VCo2Zn [P4/mmm, No. 123] (sheared by +3% between the [110] and [001] axes) was studied in HSE (remark: without LO-TO splitting), where its ω_max(Γ) equals 283 cm⁻¹.
Within MACE-MPA-0 (machine-learned potential), KMg4Sb3 [P4/mmm, No. 123] (remark: without LO-TO splitting) is found to have an ω_max(Γ) of 246 cm⁻¹.
ordered GeS1.5Se0.5 [Pm, No. 6] (ε_biax = -1% in the (100) plane) was studied in r2SCAN+rVV10 (remark: without LO-TO splitting), where its ω_max(Γ) equals 388 cm⁻¹.
Within GGA-PBEsol, LaY3Sb2Se2 [Pm, No. 6] ((100) biaxial strain, ε∥ = -1.5%, ε⊥ = 0) (remark: without LO-TO splitting) is found to have an ω_max(Γ) of 204 cm⁻¹.
Within PET-OMat-S (machine-learned potential), BaEu4Cd [P4/mmm, No. 123] (remark: without LO-TO splitting) is found to have an ω_max(Γ) of 89 cm⁻¹.
Experimentally, unstrained Sn (beta-Sn, body-centred tetragonal, I41/amd) has a highest zone-centre phonon of 125.1 cm⁻¹ (300 K, Raman scattering). beta-elemental tin (ε = +1% along [001], all other strain components zero) was studied in PET-MAD-S 1.6 (machine-learned potential) (remark: without LO-TO splitting), where its ω_max(Γ) equals 114 cm⁻¹.
Rb4HCl2Br [P2/m] was studied in r2SCAN+D4 (remark: without LO-TO splitting), where its ω_max(Γ) equals 476 cm⁻¹.
In experiments on SiO2 (rutile (stishovite), P42/mnm), the highest zone-centre phonon is 967 cm⁻¹ (Raman scattering). Within GGA-PBEsol, pyrite-type silicon(IV) oxide [Pa-3, No. 205] (remark: without LO-TO splitting) is found to have an ω_max(Γ) of 807 cm⁻¹.
Zr3NiO [Cmcm, No. 63] was studied in MACE-MPA-0 (machine-learned potential) (remark: without LO-TO splitting), where its ω_max(Γ) equals 336 cm⁻¹.
ordered Sn0.125Ge0.75Si0.125 [P3m1, No. 156] was studied in GGA-PBEsol (remark: without LO-TO splitting), where its ω_max(Γ) equals 359 cm⁻¹.
Within MACE-MPA-0 (machine-learned potential), KSr2InBr6 [R3, No. 146] (remark: without LO-TO splitting) is found to have an ω_max(Γ) of 134 cm⁻¹.
Within PET-MAD-S 1.6 (machine-learned potential), Sr2Ca2Bi2S [I4/mmm] (-1.5% uniaxial strain along [001]) (remark: without LO-TO splitting) is found to have an ω_max(Γ) of 377 cm⁻¹.